r²SCAN+rVV10 gives BiSnAs2 in R3m, No. 160 a V/N of 26.6 A^3/atom. DFT (PBEsol) gives NiPdMn in C2/m, No. 12 (at 5 gigapascals) a V/N of 12.4 A^3/atom. PET-MAD-S 1.6 (machine-learned potential) gives Pb2LiKS3 in Cm, No. 8 a V/N of 31.4 A^3/atom. SevenNet-0+D3(BJ) (machine-learned potential) predicts that GaAl3As2P2 in Pm (-1.5% uniaxial strain along [010]) has a V/N of 21.3 A^3/atom. rev-vdW-DF2 gives InTe3 in Cmcm a V/N of 31.4 A^3/atom. DFT-LDA gives half-Heusler CuMgSb a V/N of 19.2 A^3/atom. In experiments on it, the volume is 19.55 Å³/atom (diffraction). DFT (r2SCAN) predicts that TlSe-type thallium indium sulfide in I4/mcm, No. 140 has a V/N of 26.1 A^3/atom. Experiment gives TlInS2 (P63/mmc) a volume of 23.63 Å³/atom (diffraction). DFT (PBEsol) predicts that Lu2SSe2 in Imm2, No. 44 (remark: doubtful: it relaxed to a cell whose proportions differ from the given one's by over 8%) has a V/N of 25.6 A^3/atom. DFT (r2SCAN) gives SrZn2Sb2 in P-3m1 a V/N of 27.3 A^3/atom. Measurements on SrZn2Sb2 (P-3m1) find a volume of 27.06 Å³/atom (diffraction). DFT (PBEsol) gives In2CuTiS4 in Amm2 a V/N of 22.7 A^3/atom. MACE-MPA-0 (machine-learned potential) gives ZrTaSn2O6 in R3m, No. 160 a V/N of 14.8 A^3/atom. r²SCAN+D3(BJ) gives cubic lanthanum aluminum oxide in Pm-3m, No. 221 a V/N of 10.7 A^3/atom. In the lab, it shows a volume of 11.11 Å³/atom (diffraction). DFT (PBEsol) gives YPo in Fm-3m, No. 225 a V/N of 30.5 A^3/atom. Measurements on YPo (Fm-3m) find a volume of 30.53 Å³/atom (diffraction). EAM (force field) gives Cu3WTi4 in P4/mmm, No. 123 (biaxially strained by -4.5% in the (100) plane) a V/N of 14.9 A^3/atom. SevenNet-0 (machine-learned potential) predicts that Ni5Fe2Cr in I4/mmm, No. 139 (biaxially strained by -1% in the (001) plane) has a V/N of 11.0 A^3/atom. hybrid DFT (HSE06) gives Mn2YLaCSi2 in Cm, No. 8 a V/N of 16.8 A^3/atom. SevenNet-l3i5 (machine-learned potential) gives RhSr3C3P2N in Pm, No. 6 a V/N of 23.0 A^3/atom. DFT (PBEsol) gives ordered LiBa0.5Sr0.25Ca0.25P in C2/m, No. 12 (-1.5% [100] uniaxial strain) a V/N of 22.2 A^3/atom. DFT (r2SCAN) predicts that NiPt2Ti3Si3 in P3m1, No. 156 (+2% [11-20] uniaxial strain) has a V/N of 16.2 A^3/atom. rev-vdW-DF2 predicts that ZnSnS in Cmcm (at 1 GPa) has a V/N of 21.7 A^3/atom. PET-OMat-S (machine-learned potential) gives germanium(IV) selenide in I-42d, No. 122 a V/N of 29.9 A^3/atom. DFT (r2SCAN) predicts that FeSeO in P2_1/c, No. 14 (at 20 gigapascals) has a V/N of 10.9 A^3/atom. MS2 predicts that Hf3NbO8 in P-4m2 (-1.5% biaxial strain in the (001) plane) has a V/N of 10.6 A^3/atom. DFT (r2SCAN) gives Ni4CoY2Si3 in P-4m2, No. 115 (+2% [100] uniaxial strain) a V/N of 14.8 A^3/atom.